{"compound": "monoclinic LiY5Mo2O12", "space_group": "Cm", "method": "r2SCAN+U", "maximum spin polarization of the current over all directions [%]": 0.0, "maximal altermagnetic spin-splitting energy [eV]": 0.00, "average altermagnetic spin splitting [eV]": 0.000}
{"compound": "BaMn2(PO4)2", "space_group": "P1", "method": "r²SCAN", "magnetization M [μB per atom]": 0.00}
{"compound": "tetragonal MgGa2Se4 (magnesium gallium selenide)", "space_group": "I-4", "method": "HSE06+D3", "calculated band gap [eV]": 3.06, "measured": "band gap 2.96 eV (defect chalcopyrite-like, tetragonal, powder, 300 K, UV-Vis-NIR diffuse reflectance)"}
{"compound": "triclinic NaPbVO4", "space_group": "P-1", "system": "no spin", "method": "r²SCAN", "shear modulus G [GPa]": 12, "modulus of elasticity in tension [GPa]": 31}